Simulation summary

TlPb5Sn2S4Se4 (P1), middle pair; vdW-DF-cx; computed largest spacing between adjacent energy levels near the Fermi level: 0.255 eV; computed highest occupied to lowest unoccupied eigenvalue gap: 0.255 eV
Be$_{4}$FeSi (F$\bar{4}$3m, cubic), Re$_{\mathrm{Fe}}$ center, 25% Re substitution; HSE; computed largest spacing between adjacent energy levels near the Fermi level: 0.606 eV; computed highest occupied to lowest unoccupied eigenvalue gap: 0.000 eV
RaCuB2O5 (C2); DD-r2SCANH (remark: doubtful); computed largest spacing between adjacent energy levels near the Fermi level: 5.423 eV
Mo$_{2}$STe$_{3}$, Se$_{\mathrm{Te}}$ center (site 2 of 3) in a sheet, site fraction 1/18; SOGGA; computed largest spacing between adjacent energy levels near the Fermi level: 1.050 eV; computed highest occupied to lowest unoccupied eigenvalue gap: 1.050 eV
monoclinic zinc diarsenide; HSE; computed largest spacing between adjacent energy levels near the Fermi level: 0.963 eV; computed highest occupied to lowest unoccupied eigenvalue gap: 0.963 eV [lab value: band gap = 1.05 eV (monoclinic, exciton optical spectroscopy)]
Ag$_{2}$PbMnCl$_{6}$ (R$\bar{3}$, rhombohedral); PBE0; computed largest spacing between adjacent energy levels near the Fermi level: 4.876 eV; computed highest occupied to lowest unoccupied eigenvalue gap: 4.876 eV; maximum spin magnetic moment on a single atom: 4.578 μB
ScAl$_{5}$N$_{6}$ (P31m, trigonal), neutral V$_{\mathrm{Al}}$ center (site 1 of 2), 36 atoms per supercell; GGA-PBEsol; computed largest spacing between adjacent energy levels near the Fermi level: 3.035 eV; computed highest occupied to lowest unoccupied eigenvalue gap: 0.204 eV
SnSi5C6 (Pmm2), Bi substituting for Sn, 1 in 6; HSE; computed largest spacing between adjacent energy levels near the Fermi level: 1.594 eV; computed highest occupied to lowest unoccupied eigenvalue gap: 0.000 eV
rubidium hexatitanate (Rb$_{2}$Ti$_{6}$O$_{13}$) (C2/m, monoclinic); HSE; computed largest spacing between adjacent energy levels near the Fermi level: 4.409 eV; computed highest occupied to lowest unoccupied eigenvalue gap: 4.409 eV
tetragonal PTO (P4mm, tetragonal); HSE; computed largest spacing between adjacent energy levels near the Fermi level: 3.059 eV; computed highest occupied to lowest unoccupied eigenvalue gap: 3.059 eV
CdZn4O5 (Imm2), As substituting for O (next to 2 Cd and 2 Zn), 1 in 15; r²SCAN; computed largest spacing between adjacent energy levels near the Fermi level: 0.317 eV; computed highest occupied to lowest unoccupied eigenvalue gap: 0.317 eV
Ga6PAs5 (P31m), neutral As vacancy (site 1 of 2), 36-atom cell; r²SCAN; computed largest spacing between adjacent energy levels near the Fermi level: 0.411 eV; computed highest occupied to lowest unoccupied eigenvalue gap: 0.000 eV
Bi2OS2 (P4/nmm), Te substituting for S (4-fold site), 12.5% Te; rev-vdW-DF2 (remark: doubtful); computed largest spacing between adjacent energy levels near the Fermi level: 0.647 eV; computed highest occupied to lowest unoccupied eigenvalue gap: 0.647 eV [lab value: undoped Bi2OS2 (tetragonal layered, CeOBiS2 type, P4/nmm): band gap = 0.99 eV (powder, diffuse reflectance)]
calcium titanate-type magnesium aluminum oxide, Na$_{\mathrm{Al}}$ center, 25% Na substitution; B1WC; computed largest spacing between adjacent energy levels near the Fermi level: 4.358 eV; computed highest occupied to lowest unoccupied eigenvalue gap: 0.000 eV; net magnetic moment of the simulation cell (spin only): 2 μB; maximum spin magnetic moment on a single atom: 0.579 μB
Ga2Al3BN6 (R3); DFT-LDA; computed largest spacing between adjacent energy levels near the Fermi level: 3.392 eV; computed highest occupied to lowest unoccupied eigenvalue gap: 3.392 eV
In$_{5}$Ga$_{2}$As$_{7}$ (P1, triclinic), neutral Ga$_{\mathrm{In}}$ center (site 5 of 5), 28 atoms per supercell; HSE; computed largest spacing between adjacent energy levels near the Fermi level: 0.501 eV; computed highest occupied to lowest unoccupied eigenvalue gap: 0.501 eV